At the r2SCAN meta-GGA level, Ga2SiO5 (Pnma) (at 3 GPa) shows a calculated smallest direct gap of 4.396 eV.

At the B1WC level, LiAgSO$_4$ (I$\bar{4}$) shows a calculated smallest direct gap of 5.041 eV.

According to DD-PBE0, C$_6$H$_{10}$ClNPbS$_2$ (P$\bar{1}$) has a calculated smallest direct gap of 5.193 eV.

At the SCAN0 level, silicon carbide (P3m1) (+0.75% shear strain between [11-20] and [0001]) shows a calculated smallest direct gap of 4.898 eV and a median energy of the optical transitions of 9.720 eV. Measurements on unstrained SiC (3C, F-43m) find a smallest direct gap of 6.0 eV (298 K).

According to RS-DDH, C$_{16}$H$_6$Cl$_2$N$_4$ (P2$_1$/c) has a calculated smallest direct gap of 3.081 eV.

At the r2SCAN+D3(BJ) level, hafnium trisulfide (Cmcm) shows a calculated smallest direct gap of 1.245 eV. As measured, HfS3 (monoclinic ZrSe3-type, P21/m) has a smallest direct gap of 2.3 eV (nanostructure, UV-vis-NIR absorption).

At the HSE06+D3(BJ) level, Bi$_4$Sc$_4$Se$_8$TeS$_3$ (Pm) (on the lattice of Bi4As4Se8TeS3) shows a calculated smallest direct gap of 1.289 eV.

According to DD-RSH-CAM, Y2NbVO8 (I-4m2) has a calculated smallest direct gap of 6.603 eV.